Simulation summary

crystal	space group	case	functional	remark	result	experiment
NbTa<sub>2</sub>C<sub>3</sub>(110)	I4/mmm, tetragonal	8.9 Å film	DFT-PBE	-	density of states within about 0.2 eV of the Fermi level 0.355 states/eV per atom	-
Cu<sub>2</sub>Li<sub>2</sub>SeTe	P4mm, tetragonal	Br-on-Te substitution, 1 in 4	DFT-r2SCAN	-	substitution energy 0.36 eV	-
Cd<sub>2</sub>Ca<sub>2</sub>SbAsI<sub>2</sub>	Fmm2, orthorhombic	-	MS2	-	formation energy -0.68 eV per atom	-
platinum diselenide (PtSe<sub>2</sub>)	-	In-on-Pt substitution in a sheet, 14.3% In	DFT-HSE06	-	ionization energy 6.19 eV	-
Zn<sub>2</sub>NCl	R3m, rhombohedral	nanosheet, 1 layer	DFT-HSE06	-	calculated smallest direct gap 1.634 eV	bulk Zn2NCl (Pna21): band gap = 3.21 eV
K	Im-3m	(110) surface, 14.8 Å film	MACE-MPA-0 (machine-learned potential)	-	surface energy 0.06 J/m²	K (bcc, Im-3m): mean surface energy = 0.149 J/m²
SnZrS<sub>4</sub>	P2/m, monoclinic	nanosheet, 1 layer	DFT (LDA)	-	electron affinity 6.58 eV	-
NaBiSSe	R3m	(11-20) surface, 8.2 Å film	DFT-PBEsol	-	calculated band gap 1.64 eV	-
cubic gallium phosphide	-	-	PBE+D3(BJ)	-	volume 20.5 Å³ per atom	volume = 20.24 Å³/atom (diffraction)
lutetium nitride (LuN)	I4/mmm, tetragonal	Hf-on-Lu substitution, under -0.8% of biaxial strain in the (001) plane, 25% Hf	DFT-r2SCAN	doubtful	density of states within about 0.4 eV of the Fermi level 0.133 states/eV per atom	-
FeNi	C2/m, monoclinic	-	MACE-MPA-0 (machine-learned potential)	-	volume 11.5 Å³ per atom	FeNi (P4/mmm): volume = 11.49 Å³/atom (diffraction)
AlGa<sub>4</sub>InSb<sub>6</sub>	R3, rhombohedral	neutral vacant Sb site (next to 4 Ga), 24-atom cell, from the pure elements	DFT-PBEsol	-	formation energy 2.91 eV	-